First-principles data

[r2SCAN] Gd3AlS6 (Cmc21): bulk modulus K = 68 GPa
[PBEsol] La4GeSbTe2 (P2/m): formation energy from the elements = -1.37 eV atom⁻¹
[Boltzmann equation in r2SCAN] B-type Dy2O3: coherence fraction κC/(κP + κC) at 300 K from r2SCAN BTE calculations = 12.21 %, lattice thermal conductivity anisotropy κ_max/κ_min at 300 K (r2SCAN) = 1.33, lattice thermal conductivity along the least conductive direction at 300 K (r2SCAN) = 3.43 W/m-K, mean relative phonon linewidth at 300 K (r2SCAN) = 3.9 %, orientation-averaged phonon thermal conductivity at 300 K from r²SCAN Boltzmann transport calculations = 3.90 W/m-K
[r2SCAN] NaCrP2S6 (P21/c): theoretical VBM–CBM gap = 2.08 eV
[HSE06] KLiO (Cmce): theoretical VBM–CBM gap = 4.13 eV
[HSE06] CaZrGeO5 (P-1): theoretical VBM–CBM gap = 5.67 eV
[r2SCAN+rVV10] geikielite (MgTiO3) (R-3): aa component of the lattice thermal conductivity tensor at 300 K (BTE with r2SCAN force constants) = 13.37 W/m-K, κL along b at 300 K (r2SCAN, phonon BTE) = 13.37 W/m-K, lattice thermal conductivity along [001] at 300 K obtained by solving the BTE with r2SCAN force constants = 12.32 W/m-K, κ-weighted median phonon MFP (r2SCAN, BTE, 300 K) = 52.5 nm, average LTC at 300 K excluding isotope scattering, from r2SCAN Boltzmann transport calculations = 13.18 W/m-K, 4-phonon to total scattering rate ratio for heat-carrying modes (phonon BTE, r2SCAN, 300 K) = 4.1 % [lab value: thermal conductivity = 6.7 W/(m K) (ceramic, 298 K, 1.7% porosity)]
[r2SCAN+rVV10] Ca4S3(332) slab (I-43d): surface energy γ = 0.40 J/m²
[r2SCAN] Y5Au2(11-3) slab (C2/c): surface energy γ = 1.17 J/m²
[r2SCAN+rVV10, from the Fermi surface] TbAl2Ge2 (P-3m1): average unscreened plasma frequency = 4.88 eV
[r2SCAN] Cr4AlB6(010) slab (Cmmm): surface energy γ = 2.54 J/m²
[r2SCAN] RbBiZnTe3(130) slab (Cmcm): surface energy γ = 0.21 J/m²
[HSE06] CuHg2AlSe4 (I-4): theoretical VBM–CBM gap = 0.83 eV
[r2SCAN] Zr3CdO (Pm-3m): formation energy from the elements = -1.16 eV atom⁻¹
[r2SCAN+U] Zn3V2O8 (P-1): bulk modulus K = 77 GPa [lab value: Zn3V2O8 (Cmce): bulk modulus = 115 GPa (powder, high-pressure XRD to 15 GPa)]
[HSE06] ZnSb2F8 (P2_1/c): theoretical VBM–CBM gap = 5.66 eV